First-principles data

At the DFT-r2SCAN level, RuIr2Ni (P3m1) shows a density of states within about 0.2 eV of the Fermi level of 1.125 states/eV per atom and a mean Fermi velocity of 3.783 10⁵ m/s.
At the DFT-HSE06 level, a 2D slab of Ge<sub>2</sub>MoCrSe<sub>6</sub> (remark: not the ground state) shows a computed band gap of 1.5 eV.
At the SevenNet-l3i5 (machine-learned potential) level, Ni<sub>2</sub>OSe (R-3m, No. 166) shows a lowest optical phonon at the zone centre (negative if imaginary) of -171.7 cm⁻¹.
According to DFT-PBE, Zn<sub>2</sub>HgCdS<sub>4</sub> (P3m1, No. 156) (at a pressure of 8 GPa) (remark: doubtful) has a mean electronic relative permittivity of 6.867 and a long-wavelength refractive index (mean over directions) of 2.620.
According to HSE06@PBE, a 2D slab of Sn<sub>3</sub>CdO<sub>4</sub> (uniaxial strain of +2% in the sheet plane, transverse to the shortest primitive vector) has a computed smallest direct gap of 2.678 eV.
According to DFT-r2SCAN, ordered Sn<sub>0.2</sub>Si<sub>0.8</sub>C (R3m, No. 160) (remark: doubtful: it includes the strain energy of another functional's geometry) has a formation energy of 0.0 eV/atom.
According to PBE+D3(BJ), SnTiS<sub>4</sub> (P3m1, No. 156) has a volume of 21 Å³/atom.
At the DFT-r2SCAN level, Ti<sub>3</sub>Zr<sub>2</sub>HfN<sub>6</sub> (C2/m, No. 12) (biaxial ε<sub>∥</sub> = -1%, (001) plane) shows a density of states within about 0.4 eV of the Fermi level of 0.414 states/eV per atom, an energy relative to the unstrained cell of 4.194 meV/atom and a mean in-plane stress, positive in tension of -5.952 GPa.
At the DFT-r2SCAN level, Ta2O5 (Pmm2) shows a computed smallest direct gap of 3.220 eV. In the lab, Ta2O5 (Amm2) shows a band gap of 4.0 eV (powder, diffuse reflectance).
According to SevenNet-0 (machine-learned potential), Hg<sub>4</sub>Cd<sub>4</sub>S<sub>7</sub>Se (Pm, No. 6) has a shear modulus (Hill average) of 12.92 GPa, a Young's modulus (Hill average) of 35.61 GPa, a Poisson's ratio (Hill average) of 0.378, a longitudinal speed of sound in a polycrystal of 3.331 km/s, a transverse speed of sound in a polycrystal of 1.474 km/s and an elastic Debye temperature of 164.8 K.
At the DFT-PBEsol level, TaHfC<sub>2</sub> (C2/m, No. 12) (C2/m ordered phase) (remark: doubtful: it includes the strain energy of another functional's geometry) shows an energy relative to the Cm order of 3.598 meV/atom.
According to SevenNet-l3i5 (machine-learned potential), Al3PAs2 (P3m1) (remark: without LO-TO splitting) has a highest zone-center phonon frequency of 415 cm-1.
At the vdW-DF-cx level, a 2D slab of TaWS<sub>2</sub>Te<sub>2</sub> (remark: doubtful) shows a work function of 4.8 eV.
At the WC level, SrSnCO (P3m1) shows a computed smallest direct gap of 0.708 eV.
According to DFT-PBE, ordered Li<sub>0.8</sub>Na<sub>0.2</sub>F (R-3m, No. 166) has a mean electron effective mass of 0.96 m_e.
At the GW (G0W0@PBE) level, LiHS (Ama2, No. 40) (shear strain of +2.25% between the [001] and [010] directions) shows a computed smallest direct gap of 5.774 eV.
At the PET-MAD-S 1.6 (machine-learned potential) level, PbCdCs<sub>2</sub>F<sub>6</sub> (Fm-3m, No. 225) shows a longitudinal speed of sound in a polycrystal of 3.724 km/s, a transverse speed of sound in a polycrystal of 1.932 km/s and an elastic Debye temperature of 237.2 K.
At the DFT (LDA) level, ordered Si<sub>0.5</sub>Ge<sub>0.5</sub> (I-4m2, No. 119) shows a density of 5.104 g/cm³, a mean distance to the nearest neighbour of 2.548 Å, a lattice constant a of 4.912 Å, a lattice constant c of 2.717 Å and a mean distance from the Ge site to its 6 nearest neighbours of 2.604 Å.
According to revTPSS, PbNiCu<sub>2</sub>S<sub>4</sub> (I-4, No. 82) (+1.6% uniaxial deformation along [001], cell otherwise fixed) has a density of states within about 0.2 eV of the Fermi level of 0.673 states/eV per atom.
According to DFT-PBEsol, ordered InP<sub>0.8</sub>As<sub>0.2</sub> (R3m, No. 160) (shear strain of +2.25% between the [0001] and [1-100] directions) (remark: doubtful: the gap is so narrow that the bands may be inverted) has a mean electron effective mass of 0.03 m_e.
According to DFT-PBE, C1b AuMnSb (remark: not the ground state) has a lowest optical phonon at the zone centre (negative if imaginary) of 121.2 cm⁻¹.
At the DFT-r2SCAN level, Pd<sub>2</sub>Te<sub>2</sub>SeS (P3m1, No. 156) (ordering with P3m1 symmetry, 38% of pairs unlike) (remark: doubtful: it includes the strain energy of another functional's geometry) shows an energy relative to the P3m1 order with 50% unlike pairs of 13.39 meV/atom.
According to DFT-PBEsol, ordered Al<sub>0.2</sub>Sc<sub>0.8</sub>N (I4/m, No. 87) (+0.75% strain applied along the [001] axis) has a mean transverse strain of -0.159 %.
According to PBE0@PBE, SrSnBr4 (P4/nmm) (at 4 GPa) has a computed smallest direct gap of 4.145 eV.
According to EAM (force field), AgCo<sub>2</sub> (I4/mmm, No. 139) (biaxial ε<sub>∥</sub> = -2.4%, (001) plane) has an energy relative to the unstrained cell of 6.366 meV/atom and a mean in-plane stress, positive in tension of -3.377 GPa.
At the DFT-PBEsol level, Co<sub>4</sub>WTi (F-43m, No. 216) shows a formation energy of -0.2 eV/atom.
According to r2SCAN+D4, CuS (P4<sub>2</sub>/mmc, No. 131) (-3% strain applied along the [110] axis) has a density of states within about 0.2 eV of the Fermi level of 0.383 states/eV per atom, a mean Fermi velocity of 6.330 10⁵ m/s, an energy relative to the unstrained cell of -0.146 meV/atom and a uniaxial stress, positive in tension of 0.068 GPa.
According to PET-OMat-S (machine-learned potential), AlCuRh (P3m1, No. 156) has a shear modulus (Hill average) of 59.43 GPa, a Young's modulus (Hill average) of 157.1 GPa, an elastic constant C11 of 236.8 GPa, an elastic constant C12 of 100.5 GPa, an elastic constant C13 of 91.01 GPa and an elastic constant C33 of 289.4 GPa.
At the PET-OMAD-S (machine-learned potential) level, SnSi<sub>6</sub>Ge<sub>7</sub> (C2, No. 5) (biaxial ε<sub>∥</sub> = +1%, (100) plane) shows an energy relative to the unstrained cell of 1.652 meV/atom and a mean in-plane stress, positive in tension of 1.191 GPa.
At the DFT-HSE06 level, a 2D slab of NiI<sub>2</sub> shows an electron affinity of 4.0 eV.
According to PBE0@PBE, K<sub>2</sub>SeBr<sub>6</sub> (Fm-3m, No. 225) has a computed smallest direct gap of 3.441 eV.
According to DFT-r2SCAN, sinoite (Si<sub>2</sub>N<sub>2</sub>O) (biaxially strained by +3% in the (010) plane, cell otherwise fixed) has a mean electron effective mass of 0.43 m_e.